compound	symmetry	system	theory	result	measured
Ba₅Bi₆O₁₈	R3m, rhombohedral	-	r²SCAN	density 8.11 g/cm³; energy above competing phases 40 meV/atom; cohesive energy 4.39 eV/atom; states at Fermi level 0.06 per eV per atom	-
2H-molybdenum ditelluride	P6₃/mmc, hexagonal	-	vdW-DF-cx	formation energy -0.27 eV/atom	MoTe2 (P21/m): formation enthalpy = -0.2902 eV/atom (powder, 298.15 K, quoted from O'Hare and Hope)
YHf3S6	C2/m	(10-1) surface	r2SCAN+rVV10	work function 3.79 eV	-
Cs₃CuSeSiTe₃	Cm, monoclinic	-	r²SCAN	magnetic moment 0.00 μB/atom	-
Ga3VO7	R3m	(13-41) surface	r²SCAN	surface energy 1.04 J/m2	-
Ag₅AlZn₄	R-3m, rhombohedral	-	r²SCAN	magnetic moment 0.00 μB/atom	-
Cu₂Li₄Te₃	P-3m1, trigonal	-	r2SCAN+D4	shear modulus 23 GPa; Young's modulus 58 GPa	-
Ca₃O₈Sc₄	C2/m, monoclinic	-	r²SCAN	formation energy -3.38 eV/atom	-